rev-vdW-DF2 run on Pd finished: elastic constant C33 = 215 GPa, elastic constant C44 = 71.2 GPa, elastic constant C66 = 71.2 GPa; vs measured: C44 70.8 GPa (fcc, single crystal)
GGA-PBEsol run on tetragonal ZrSiS (#129) finished: elastic constant C33 = 230 GPa, elastic constant C44 = 89.7 GPa, elastic constant C66 = 139 GPa
r²SCAN run on orthorhombic LaGaO3 (#62) finished: elastic constant C33 = 334 GPa, elastic constant C44 = 104 GPa, elastic constant C66 = 96.7 GPa
r2SCAN+D3 run on Tl3AsSe3 (R3m) finished: elastic constant C33 = 32.0 GPa, elastic constant C44 = 7.9 GPa, elastic constant C66 = 7.4 GPa; vs measured: C33 37.2 GPa (acoustic velocity), C44 8.15 GPa (acoustic velocity)
B3LYP run on rock-salt TiC (Fm-3m) finished: elastic constant C33 = 502 GPa, elastic constant C44 = 201 GPa, elastic constant C66 = 201 GPa; vs measured: C44 175 GPa (cubic, single crystal, 298 K)
HSE06+D3 run on CaSnO3 (Pnma) finished: elastic constant C33 = 278 GPa, elastic constant C44 = 84.7 GPa, elastic constant C66 = 104 GPa
r2SCAN+rVV10 run on orthorhombic FeOCl (#59) finished: elastic constant C33 = 34.7 GPa, elastic constant C44 = 13.5 GPa, elastic constant C66 = 56.4 GPa
SCAN run on B1 BaO finished: elastic constant C33 = 133 GPa, elastic constant C44 = 35.1 GPa, elastic constant C66 = 35.1 GPa; vs measured: C44 34 GPa (NaCl structure)
GGA-PBE run on baryte (BaSO4) finished: elastic constant C33 = 91.2 GPa, elastic constant C44 = 0.8 GPa, elastic constant C66 = 16.5 GPa
RPBE run on magnetite (Fe3O4) finished: elastic constant C33 = 212 GPa, elastic constant C44 = 56.7 GPa, elastic constant C66 = 56.7 GPa; vs measured: C44 97 GPa (spinel, 298 K)
BEEF-vdW run on monticellite (CaMgSiO4) (#62) finished: elastic constant C33 = 207 GPa, elastic constant C44 = 57.2 GPa, elastic constant C66 = 48.5 GPa
r2SCAN+D4 run on MnV2O4 (Fd-3m) finished: elastic constant C33 = 218 GPa, elastic constant C44 = 65.7 GPa, elastic constant C66 = 65.7 GPa
optB88-vdW run on cubic TbN (#225) finished: elastic constant C33 = 347 GPa, elastic constant C44 = 119 GPa, elastic constant C66 = 119 GPa
optB86b-vdW run on L12 FeNi3 finished: elastic constant C33 = 297 GPa, elastic constant C44 = 137 GPa, elastic constant C66 = 137 GPa; vs measured: C44 123 GPa (rectangular parallelepiped resonance)
B3LYP run on orthorhombic Sr2Co2O5 (#46) finished: elastic constant C33 = 175 GPa, elastic constant C44 = 47.1 GPa, elastic constant C66 = 55.6 GPa
GGA-PBEsol run on filled skutterudite CeRu4Sb12 finished: elastic constant C33 = 219 GPa, elastic constant C44 = 48.9 GPa, elastic constant C66 = 48.9 GPa